First-principles data

According to HSE03, Cs<sub>2</sub>PdS<sub>2</sub> [Cmc2<sub>1</sub>] has a theoretical smallest valence-to-conduction band gap at the same k-point of 2.295 eV. At the HSE06 hybrid DFT level, the (11-20) surface plane of MgZn<sub>2</sub>N<sub>2</sub> [P-3m1] (8.3 Å film) shows a theoretical smallest valence-to-conduction band gap at the same k-point of 1.092 eV. According to HSE12, a sheet of InNbO3 [R-3] (1 layer) has a theoretical smallest valence-to-conduction band gap at the same k-point of 3.656 eV. According to HSE06 hybrid DFT, CdHg<sub>2</sub>S<sub>3</sub> [Cmc2<sub>1</sub>] has a theoretical smallest valence-to-conduction band gap at the same k-point of 1.001 eV. At the HSEsol level, the (100) surface plane of Mg<sub>2</sub>ZnO<sub>3</sub> [Cmc2<sub>1</sub>] (4.9 Å film) shows a theoretical smallest valence-to-conduction band gap at the same k-point of 3.793 eV. According to r2SCAN meta-GGA, Rb<sub>2</sub>SrSnTe<sub>4</sub> [I-42m] has a theoretical smallest valence-to-conduction band gap at the same k-point of 1.481 eV. At the HSE06 hybrid DFT level, the (100) surface plane of Sc<sub>2</sub>Se<sub>2</sub>Te [Immm] (5.9 Å film) shows a theoretical smallest valence-to-conduction band gap at the same k-point of 0.908 eV. According to HSE12, In<sub>2</sub>Po<sub>5</sub> [C2/m] has a theoretical smallest valence-to-conduction band gap at the same k-point of 1.129 eV. At the HSE06 hybrid DFT level, MgCdHgS<sub>3</sub> [Imm2] shows a theoretical smallest valence-to-conduction band gap at the same k-point of 2.005 eV and a directionally averaged hole effective mass (harmonic mean) of 0.437 m₀. According to rSCAN, the (001) surface of scheelite-type BaWO4 [I41/a] (12.5 Å film) has a theoretical smallest valence-to-conduction band gap at the same k-point of 4.985 eV. At the HSE06 hybrid DFT level, the (001) surface of orthorhombic TlO4Cl [Pnma] (11.2 Å film) shows a theoretical smallest valence-to-conduction band gap at the same k-point of 6.307 eV. At the rMS-RPBEl level, the (100) surface plane of LiMgBN<sub>2</sub> [I-4m2] (11.3 Å film) shows a theoretical smallest valence-to-conduction band gap at the same k-point of 2.934 eV. According to r2SCAN meta-GGA, the (100) surface plane of Cu<sub>2</sub>HfS<sub>3</sub> [P2<sub>1</sub>/m] (12.1 Å film) has a theoretical smallest valence-to-conduction band gap at the same k-point of 0.727 eV. At the HISS level, the (010) surface plane of lithium azide (LiN<sub>3</sub>) (8.2 Å film) shows a theoretical smallest valence-to-conduction band gap at the same k-point of 5.723 eV. At the HISS level, the (010) surface plane of BeZnTe<sub>2</sub> [Cm] (8.2 Å film) shows a theoretical smallest valence-to-conduction band gap at the same k-point of 3.422 eV. At the HSE06 hybrid DFT level, BaPdO<sub>3</sub> [C2/m] shows a theoretical smallest valence-to-conduction band gap at the same k-point of 3.545 eV. At the DFT-LDA level, Ca<sub>2</sub>BiF [P2<sub>1</sub>/c] shows a theoretical smallest valence-to-conduction band gap at the same k-point of 0.881 eV. At the MS-PBEl level, Cs<sub>2</sub>TiF<sub>6</sub> [Fm-3m] shows a theoretical smallest valence-to-conduction band gap at the same k-point of 5.728 eV. According to r2SCAN meta-GGA, SnSi<sub>3</sub> [Imm2] has a theoretical smallest valence-to-conduction band gap at the same k-point of 0.482 eV. At the HSEsol level, the (11-20) surface plane of In<sub>2</sub>AlNAs<sub>2</sub> [P3m1] (5.9 Å film) shows a theoretical smallest valence-to-conduction band gap at the same k-point of 1.330 eV. According to HSE06 hybrid DFT, the (0001) surface plane of hexagonal YH<sub>3</sub>O<sub>3</sub> (8.7 Å film) has a theoretical smallest valence-to-conduction band gap at the same k-point of 5.477 eV. According to HSE06 hybrid DFT, the (10-10) surface plane of NaN<sub>3</sub> [R-3m] (6.3 Å film) has a theoretical smallest valence-to-conduction band gap at the same k-point of 3.650 eV. At the HISS level, the (110) surface of RbK2P [Fm-3m] (14.0 Å film) shows a theoretical smallest valence-to-conduction band gap at the same k-point of 0.954 eV. According to HSE06 hybrid DFT, the (100) surface of Tl3SeF [P21/m] (15.2 Å film) has a theoretical smallest valence-to-conduction band gap at the same k-point of 1.742 eV. At the DFT-LDA level, the (110) surface plane of SrMg<sub>2</sub>Bi<sub>2</sub> [C2/m] (9.0 Å film) shows a theoretical smallest valence-to-conduction band gap at the same k-point of 0.694 eV. According to HSE06 hybrid DFT, MgCd<sub>2</sub>S<sub>3</sub> [Immm] has a theoretical smallest valence-to-conduction band gap at the same k-point of 1.710 eV. According to HSE06 hybrid DFT, the (010) surface plane of brookite TiO<sub>2</sub> (13.8 Å film) has a theoretical smallest valence-to-conduction band gap at the same k-point of 3.816 eV. When bulk TiO2 (brookite, Pbca) is measured, the band gap is 3.2 eV. At the r2SCAN+SOC level, the (010) surface plane of CsNa<sub>2</sub>F<sub>3</sub> [Immm] (11.4 Å film) shows a theoretical smallest valence-to-conduction band gap at the same k-point of 5.848 eV. At the mTASK level, a sheet of In2Ga4Te5Se [Cm] (1 layer) shows a theoretical smallest valence-to-conduction band gap at the same k-point of 2.347 eV. According to r2SCAN meta-GGA, the (010) surface of TaO2 [P21/c] (7.2 Å film) has a theoretical smallest valence-to-conduction band gap at the same k-point of 0.768 eV. Measurements on TaO2 (P42/mnm) find a band gap of 0.3 eV (film, spectroscopic ellipsometry). At the DFT (PBEsol) level, CsCaBr<sub>3</sub> [Cmcm] shows a theoretical smallest valence-to-conduction band gap at the same k-point of 4.401 eV. According to r2SCAN meta-GGA, a (100) film of KLiS (about 13 Å thick, with Rb for the outermost K) has a theoretical smallest valence-to-conduction band gap at the same k-point of 2.956 eV.